First-principles data

manganese rhodium phosphide MnRhP (Pnma), (001) facet, 14.0 Å slab by DFT (r2SCAN) => surface energy γ 1.47 J/m2
Fe-Co-Pt compound FeCo₂Pt (P4mm), neutral Co-site vacancy (next to 8 Co and 4 Fe), simulation box of 32 atoms by DFT (PBEsol) => average outward relaxation of the first-neighbor shell around the defect -0.035 Å, maximum host-atom displacement Δr_max 0.132 Å
Ge₄Si₁₁C (Cm), neutral C antisite on the Si site (site 11 of 11), 32-atom supercell, elemental reference states by DFT (PBEsol) => defect formation enthalpy ΔHf 1.22 eV
Fe (elemental iron) (Fm-3m) by DFT (r2SCAN) (remark: doubtful) => density of states N(E) averaged over approximately EF ± 0.4 eV 1.622 states/eV per atom
Ta₂AlC MAX phase(10-10) slab, 5.3 Å slab by DFT (PBEsol) => calculated electronic band gap 0.00 eV; vs measured: bulk Ta2AlC (211 MAX phase, P63/mmc): band gap = 0 eV (a metal, no gap)
magnesium vanadium oxide Mg₅VO₆ (C2/m) by DFT (PBEsol) => calculated widest gap in the density of states around EF 0.654 eV, calculated highest occupied to lowest unoccupied eigenvalue gap 0.654 eV
CaIrO3-type magnesium metagermanate, Pb at the Mg position, substitution level 1/6 by SCAN+rVV10 => calculated widest gap in the density of states around EF 1.823 eV, calculated highest occupied to lowest unoccupied eigenvalue gap 1.823 eV; vs measured: undoped MgGeO3 (Pbca): optical gap = 5.68 eV (polycrystal, 295 K, diffuse reflectance)
Co8Sn (I4/mmm), (101) surface, 9.7 Å film by hybrid DFT (HSE06) => calculated electronic band gap 0.00 eV